When Rb2SrCl4 (space group I-42d) is calculated with HSE06, the calculated band-gap energy is 6.29 eV.
Experiment gives AlF3 (R-3c) a band gap of 11.0 eV (approximate value). When alpha-AlF3 (space group R-3c) is calculated with HSE06, the calculated band-gap energy is 10.71 eV.
When YNaO2 (space group R-3m) is calculated with HSE06, the calculated band-gap energy is 6.02 eV.
We ran HSE06 on ThSiO4 (space group I41/amd) and found that its calculated band-gap energy is 6.94 eV.
When K2NaAlP2 (space group Ibam) is calculated with DD-r²SCANH, the calculated band-gap energy is 2.99 eV.
When Mo2Y (space group Fd-3m) is calculated with PBE, the calculated band-gap energy is 0.00 eV.
When CdRh2O4 (space group Fd-3m) is calculated with r²SCAN, the calculated band-gap energy is 1.25 eV.
When CsAlSe2 (space group C2/c) (start: r²SCAN) is calculated with GW (G0W0 from r²SCAN), the calculated band-gap energy is 4.76 eV.
We ran HSE06 on Sr4NTe2F (space group P4mm) and found that its calculated band-gap energy is 1.22 eV.
When AcCuSe2 (space group Pnma) is calculated with HSE06, the calculated band-gap energy is 1.43 eV.
Experimentally, PbTe0.5Se0.5 (alloy, Fm-3m) has a band gap of 0.3 eV (300 K, optical gap). We ran HSE06 on ordered PbTe0.5Se0.5 (space group R-3m) and found that its calculated band-gap energy is 0.94 eV.
We ran HSE06 on CuCs2SbBr6 (space group R3m) and found that its calculated band-gap energy is 2.48 eV.